Computed values

[DFT (LDA)] TiSiO4 (F-43m): VRH Poisson's ratio = 0.402, longitudinal sound velocity vl (polycrystalline) = 9.047 km s⁻¹, transverse acoustic velocity vT in polycrystalline form = 3.670 km s⁻¹, ΘD (elastic) = 453.4 K
[DFT (PBEsol)] rhombohedral GaSnO2 (R-3m): VRH Poisson's ratio = 0.323, longitudinal sound velocity vl (polycrystalline) = 5.568 km s⁻¹, transverse acoustic velocity vT in polycrystalline form = 2.850 km s⁻¹, ΘD (elastic) = 401.3 K
[SG4] cubic Pt6AgSb (Fm-3m): VRH Poisson's ratio = 0.381, longitudinal sound velocity vl (polycrystalline) = 4.160 km s⁻¹, transverse acoustic velocity vT in polycrystalline form = 1.822 km s⁻¹, ΘD (elastic) = 244.6 K
[DFT (PBEsol)] CuNbF6 (Fm-3m): VRH Poisson's ratio = 0.430, longitudinal sound velocity vl (polycrystalline) = 4.310 km s⁻¹, transverse acoustic velocity vT in polycrystalline form = 1.511 km s⁻¹, ΘD (elastic) = 200.3 K
[hybrid DFT (HSE06)] cubic Zr2CrAu (Fm-3m): VRH Poisson's ratio = 0.366, longitudinal sound velocity vl (polycrystalline) = 4.571 km s⁻¹, transverse acoustic velocity vT in polycrystalline form = 2.099 km s⁻¹, ΘD (elastic) = 267.4 K
[vdW-DF3-opt2] cubic HfAuMg2 (F-43m): VRH Poisson's ratio = 0.325, longitudinal sound velocity vl (polycrystalline) = 3.879 km s⁻¹, transverse acoustic velocity vT in polycrystalline form = 1.976 km s⁻¹, ΘD (elastic) = 247.4 K
[DFT (PBEsol)] rock-salt SnAs (Fm-3m), at 4 GPa: VRH Poisson's ratio = 0.317, longitudinal sound velocity vl (polycrystalline) = 4.463 km s⁻¹, transverse acoustic velocity vT in polycrystalline form = 2.312 km s⁻¹, ΘD (elastic) = 274.0 K; vs expt.: SnAs (Fm-3m) at ambient pressure: Debye temperature = 235 K (calorimetric)
[DFT (PBEsol)] cubic LaCuSn (F-43m): VRH Poisson's ratio = 0.286, longitudinal sound velocity vl (polycrystalline) = 4.105 km s⁻¹, transverse acoustic velocity vT in polycrystalline form = 2.246 km s⁻¹, ΘD (elastic) = 256.9 K
[DFT (PBEsol)] cubic Nb6ReAl (Pm-3): VRH Poisson's ratio = 0.326, longitudinal sound velocity vl (polycrystalline) = 5.708 km s⁻¹, transverse acoustic velocity vT in polycrystalline form = 2.899 km s⁻¹, ΘD (elastic) = 377.0 K
[PBEsol+D3] cubic CaMgGe (F-43m): VRH Poisson's ratio = 0.220, longitudinal sound velocity vl (polycrystalline) = 5.353 km s⁻¹, transverse acoustic velocity vT in polycrystalline form = 3.208 km s⁻¹, ΘD (elastic) = 363.0 K
[hybrid DFT (HSE06)] cubic Ba2FeSbO6 (Fm-3m) (remark: not the ground state): VRH Poisson's ratio = 0.259, longitudinal sound velocity vl (polycrystalline) = 6.375 km s⁻¹, transverse acoustic velocity vT in polycrystalline form = 3.637 km s⁻¹, ΘD (elastic) = 508.9 K
[DFT (PBEsol)] cubic LiAlSn (F-43m), cell parameters taken from LiAlGe: VRH Poisson's ratio = 0.335, longitudinal sound velocity vl (polycrystalline) = 5.769 km s⁻¹, transverse acoustic velocity vT in polycrystalline form = 2.874 km s⁻¹, ΘD (elastic) = 369.1 K
[hybrid DFT (HSE06)] cubic KBaP (F-43m): VRH Poisson's ratio = 0.290, longitudinal sound velocity vl (polycrystalline) = 3.770 km s⁻¹, transverse acoustic velocity vT in polycrystalline form = 2.049 km s⁻¹, ΘD (elastic) = 204.2 K
[DFT (PBEsol)] cubic MgTiCuPt (F-43m): VRH Poisson's ratio = 0.340, longitudinal sound velocity vl (polycrystalline) = 4.788 km s⁻¹, transverse acoustic velocity vT in polycrystalline form = 2.355 km s⁻¹, ΘD (elastic) = 320.7 K
[DFT (PBEsol)] LiZnAs (F-43m), on the lattice of LiZnP: VRH Poisson's ratio = 0.269, longitudinal sound velocity vl (polycrystalline) = 5.596 km s⁻¹, transverse acoustic velocity vT in polycrystalline form = 3.148 km s⁻¹, ΘD (elastic) = 421.7 K
[DFT (LDA)] cubic LiYAuIn (F-43m): VRH Poisson's ratio = 0.270, longitudinal sound velocity vl (polycrystalline) = 4.216 km s⁻¹, transverse acoustic velocity vT in polycrystalline form = 2.368 km s⁻¹, ΘD (elastic) = 295.6 K